Calculated properties

Task: estimate the PET-OMAD-S (machine-learned potential) result for rock-salt calcium telluride.
Answer: average volume per atom 31.1 A^3/atom
In experiments on CaTe (Fm-3m), the volume is 31.93 Å³/atom (diffraction).

Q: What does DFT (PBEsol) give for cubic Tl3NbS4 in I-43m, #217?
A: The formation energy is -0.63 eV atom⁻¹.

Task: estimate the PET-OMat-S (machine-learned potential) result for tetragonal BaAuIn3 in I4mm, #107 (remark: without LO-TO splitting).
Answer: maximum zone-center phonon frequency (no LO-TO splitting) 134 1/cm

Q: What does DFT (r2SCAN) give for tetragonal YZn2Ge in P4/mmm, #123 ((001) biaxial strain, ε = +0.8%) (remark: without LO-TO splitting)?
A: The maximum zone-center phonon frequency (no LO-TO splitting) is 216 1/cm.

Q: What does DFT (PBEsol) give for rhombohedral InGa4PAs4 in R3m, #160 (P = 1 GPa) (remark: without LO-TO splitting)?
A: The maximum zone-center phonon frequency (no LO-TO splitting) is 359 1/cm.

Task: estimate the hybrid DFT (HSE06) result for monoclinic gadolinium pyrosilicate in C2/m, #12 (P = 20 GPa).
Answer: magnetization M 1.27 μB per atom

Task: estimate the DFT-LDA result for 1T-SnSe2 in P-3m1.
Answer: average volume per atom 24.7 A^3/atom
When SnSe2 (P-3m1) is measured, the volume is 25.74 Å³/atom (diffraction).

Task: estimate the DFT (r2SCAN) result for tetragonal SrCa3S4 in P4/mmm, #123 (ε_[110] = -0.75%, uniaxial).
Answer: lattice parameter a 4.087 Å, lattice parameter c 11.58 Å, mass per unit volume 2.886 g cm⁻³, average nearest-neighbor distance 2.842 Å, shortest Ca–neighbor distance in the first coordination shell 2.818 Å and longest center-to-vertex distance in the Ca coordination polyhedron 2.946 Å

Q: What does hybrid DFT (HSE06) give for trigonal PdNiAgIn2 in P3m1, #156?
A: The formation energy is -0.29 eV atom⁻¹.

Task: estimate the hybrid DFT (HSE06) result for rock-salt indium arsenide in Fm-3m, #225 ((001) biaxial strain, ε = -2%).
Answer: calculated E_g 0.00 eV
When unstrained InAs (sphalerite, F-43m) is measured, the band gap is 0.36 eV (at Γ).

Task: estimate the vdW-DF-cx result for Li4Zr2Se3S3 in Cm (remark: doubtful: it includes the strain energy of another functional's geometry).
Answer: formation energy -1.42 eV atom⁻¹

Q: What does SG4 give for tetragonal Mg5S4Te in I-4m2, #119 (under biaxial strain of +2% in the (001) plane, other dimensions fixed)?
A: The calculated smallest direct gap is 1.816 eV.

Task: estimate the DFT-LDA result for trigonal CsTiO6Br in P312, #149 (remark: doubtful: it includes the strain energy of another functional's geometry).
Answer: formation energy -1.50 eV atom⁻¹

Task: estimate the DFT (r2SCAN) result for LaBiO4 in C2/c (remark: doubtful: two programs disagree under PBEsol).
Answer: calculated E_g 1.45 eV

Task: estimate the BLYP result for Pt4AgCu5 in Pmmm.
Answer: mean density of states in a window of roughly ±0.4 eV centred on E_F 0.776 states/eV per atom

Q: What does DFT (PBEsol) give for monoclinic CdHg4SSeTe3 in Cm, #8?
A: The formation energy is -0.23 eV atom⁻¹.

Q: What does DFT (PBEsol) give for Ag4Au2TaNbS8 in P-4m2 (-1% biaxial strain in the (001) plane)?
A: The minimum optical phonon frequency ω_min at the Γ point (imaginary modes negative) is 18.30 1/cm.

Q: What does DFT (PBEsol) give for tetragonal Mn4Al3Si in P4/mmm, #123 ((001) biaxial strain, ε = +0.75%)?
A: The average volume per atom is 12.0 A^3/atom.

Q: What does DFT (PBEsol) give for hexagonal ZrWN2 in P-6, #174?
A: The stiffness matrix element C33 is 623.2 GPa, the stiffness matrix element C44 is 167.7 GPa, the Poisson's ratio ν_H in the Hill approximation is 0.266, the isotropic aggregate V_P is 6.869 km s⁻¹, the S-wave velocity of the polycrystalline material is 3.877 km s⁻¹ and the θ_D from elastic constants is 568.5 K.

Task: estimate the PET-OMAD-S+D3(BJ) (machine-learned potential) result for rhombohedral Ca2CuO2Cl in R-3m, #166 (remark: without LO-TO splitting).
Answer: maximum zone-center phonon frequency (no LO-TO splitting) 657 1/cm

Q: What does DFT (r2SCAN) give for cubic BaSrAuSb in F-43m, #216?
A: The average volume per atom is 33.1 A^3/atom.

Task: estimate the hybrid DFT (HSE06) result for trigonal Ca2Au2AsP in P3m1, #156 (remark: doubtful).
Answer: stiffness matrix element C44 26.53 GPa, Poisson's ratio ν_H in the Hill approximation 0.285, isotropic aggregate V_P 3.988 km s⁻¹, S-wave velocity of the polycrystalline material 2.188 km s⁻¹ and θ_D from elastic constants 260.3 K

Task: estimate the PET-OMat-S (machine-learned potential) result for tetragonal Hf2GaSb3 in P-4m2, #115.
Answer: formation energy -0.43 eV atom⁻¹

Task: estimate the SevenNet-l3i5 (machine-learned potential) result for tetragonal CaPdAlSi2 in I-4m2, #119 ((100) biaxial strain, ε = +3.6%).
Answer: strain energy E_s 20.72 meV atom⁻¹ and mean in-plane stress (negative in compression) 4.928 GPa

Task: estimate the B1WC result for trigonal Cs2BaMnBr6 in P-3m1, #164.
Answer: magnetization M 0.50 μB per atom

Q: What does DFT (r2SCAN) give for RbNaCdS2 in I-4m2?
A: The harmonic mean of the directional hole effective masses is 0.899 mₑ.

Q: What does DFT (PBEsol) give for cubic Mn2GaGe in Fm-3m, #225?
A: The magnetization M is 0.65 μB per atom.

Task: estimate the PET-OMAD-S (machine-learned potential) result for MgHf3N4 in Pm-3m.
Answer: incompressibility 220 GPa

Q: What does DFT (PBEsol) give for BaPbMo2O8 in I-4?
A: The incompressibility is 68 GPa.

Task: estimate the vdW-DF-cx result for Ge2Sn in Imm2.
Answer: mean density of states in a window of roughly ±0.2 eV centred on E_F 0.037 states/eV per atom

Q: What does DFT (r2SCAN) give for rhombohedral Mg2AuN in R-3m, #166?
A: The formation energy is -0.70 eV atom⁻¹.

Q: What does HSE06+D3 give for orthorhombic SiTeS in Ima2, #46?
A: The average volume per atom is 32.4 A^3/atom.